Within PBE0, Reuss's bound, as under hydrostatic pressure, CuSe3Br (Pmna) is found to have a bulk modulus of 13 GPa.
Within PBEsol, Reuss's bound at 300 K, on the crystal relaxed again in that, α-bismuth triborate (C2) is found to have a bulk modulus of 26 GPa. In experiments on it, the bulk modulus is 38 GPa (high-pressure powder XRD).
Within DFT-PBE, L21 Mn2VAl is found to have a spin moment of Mn of 1.39 μB and a spin moment of V of 0.75 μB. In experiments on it, the ordered moment is 1.5 μB (for Mn, give or take 0.3, by neutron diffraction) and the ordered moment is 0.9 μB (for V, by neutron diffraction).
EuBiW2O9 (Pnma) (r²SCAN-relaxed geometry) was studied in hybrid DFT (HSE06), where its theoretical least direct gap equals 2.78 eV.
beta-sodium disulfide was studied in DFT (r2SCAN), where its energy of formation equals -1.0 eV/atom. Measurements on Na2S2 (P63/mmc) find a formation enthalpy of -398 kJ/mol (powder, 298.15 K, experimental value quoted from the National Bureau of Standards tables).
cadmium tetraphosphide (P2_1/c) was studied in vdW-DF-cx, where its energy of formation equals -0.1 eV/atom.
Within PBE0, BaCuB2O5 (C2) is found to have a volume of 13 Å³/atom. In experiments on it, the volume is 13.04 Å³/atom (diffraction).
rock-salt rubidium chloride (Fm-3m) was studied in PBE0 (remark: without LO-TO splitting), where its top optical phonon equals 106 cm-1. In the lab, RbCl (Fm-3m) shows a highest zone-centre phonon of 118 cm⁻¹ (film, far-infrared transmission).
Within rev-vdW-DF2, MgIn2S4 (Imma) is found to have an energy of formation of -0.9 eV/atom.
Within vdW-DF-cx, rock-salt sodium fluoride (Fm-3m) is found to have a lattice constant a of 4.688 Å. In experiments on it, a = 4.62 Å (298 K).
Within r²SCAN+rVV10, defect chalcopyrite zinc thiogallate (I-4) is found to have a lattice constant a of 5.276 Å and a lattice constant c of 10.345 Å. Measurements on ZnGa2S4 (I-4) find a = 5.274, c = 10.44 Å (thiogallate).
alpha-cesium chloride (Pm-3m) was studied in DFT (r2SCAN), where its cohesive energy equals 3.24 eV per atom. Experiment gives it a cohesive energy of 649 kJ/mol (enthalpy of atomization).
Ce3Pd3Bi4 (I-43d) was studied in DFT-PBEsol, where its lattice constant a equals 9.895 Å. Experiment gives it a = 10.058 Å (cubic Y3Sb4Au3 type, XRD).
Within r²SCAN+rVV10, Na2WO4 (Fd-3m) is found to have a static permittivity of 5. As measured, it has a static permittivity of 5.6 (ceramic, microwave frequency).
wurtzite CdSe (P63mc) was studied in PBE+D3 (remark: the highest polar mode's), where its TO phonon at Γ equals 168 cm⁻¹. Experiment gives CdSe (P63mc) a zone-centre TO phonon of 171 cm⁻¹ (wurtzite, A1, Raman spectroscopy).
Within HSEsol, scheelite-type potassium periodate is found to have a static permittivity of 6. Measurements on KIO4 (I41/a) find a static permittivity of 5.09 (scheelite structure, polycrystal, 298 K).